Computed values

We ran PBE on Pb2RbCsBr6 (space group P4/mmm) (remark: doubtful: it includes the strain energy of another functional's geometry) and found that its heat of formation is -1.36 eV per atom.
When MnCdSe2 (space group Pm) is calculated with PBE0, the max. atomic spin moment ms is 4.468 Bohr magnetons.
We ran LAK on VMnO4 (space group Cmmm) and found that its average DOS within approximately ±0.2 eV of the Fermi level is 0.249 states/eV per atom, its spin polarisation in the vicinity of the Fermi level is 99.98 % and its max. atomic spin moment ms is 3.083 Bohr magnetons.
We ran MACE-MPA-0 (machine-learned potential) on AgPt (space group P6_3/mmc) and found that its volume per atom is 16.4 Å³/atom.
We ran PBEsol on ZnSiO3 (space group Ibam) (+1% uniaxial strain along [010]) and found that its volume per atom is 14.1 Å³/atom. Experiment gives unstrained ZnSiO3 (C2/c) a volume of 11.05 Å³/atom (diffraction).
When Ge2Ga2S5 (space group P-3m1) is calculated with rev-vdW-DF2, the ρ is 4.249 g/cm³, the average nearest-neighbor distance is 2.525 angstrom, the lattice constant a is 3.659 angstrom, the c-axis length is 15.00 angstrom and the mean distance between the S site and its first-shell neighbors is 2.598 angstrom.
When Cu2V2O7 (space group C2/m) is calculated with PBE, the volume per atom is 15.6 Å³/atom. When Cu2V2O7 (Fdd2) is measured, the volume is 12.71 Å³/atom (diffraction).
We ran MACE-MPA-0 (machine-learned potential) on ZnCdEuP2 (space group P3m1) and found that its heat of formation is -0.66 eV per atom.
When NiPS3 (space group C2/m) (+1.5% biaxial strain in the (001) plane) is calculated with r2SCAN+rVV10, the max. atomic spin moment ms is 1.425 Bohr magnetons. When unstrained NiPS3 (monoclinic layered honeycomb, C2/m) is measured, the ordered moment is 1.05 μB (for Ni, quoted from earlier experiment).
We ran PET-OMat-S (machine-learned potential) on Ni4Co4Si3Ge (space group Pm) (+2% uniaxial strain along [010], other dimensions held) and found that its E_strained − E_unstrained is 4.574 meV per atom and its uniaxial stress (tension positive) is 6.540 GPa.
When ZnSnS2 (space group P-6m2) (at 1 GPa) is calculated with optB88-vdW, the computed energy gap is 0.00 eV.
We ran r2SCAN+D3(BJ)-ATM on V2SeS (space group P-6m2) and found that its volume per atom is 14.2 Å³/atom.
We ran PET-OMAD-S (machine-learned potential) on In2Y3BN6 (space group P4mm) and found that its heat of formation is -0.62 eV per atom.
We ran HSE06 on ZnTiO3 (space group C2/m) and found that its computed direct gap Eg,dir is 5.285 eV. As measured, ZnTiO3 (R-3) has a band gap of 3.1 eV.
We ran optB88-vdW on PtPdGeSi (space group P21/m) (+1% biaxial strain in the (100) plane) and found that its computed energy gap is 0.00 eV.
We ran GFN1-xTB (tight binding) on ReMo3S8 (space group Pm) (+1.6% biaxial strain in the (001) plane) (remark: doubtful: it relaxed to a cell whose proportions differ from the given one's by over 8%) and found that its volume per atom is 18.0 Å³/atom.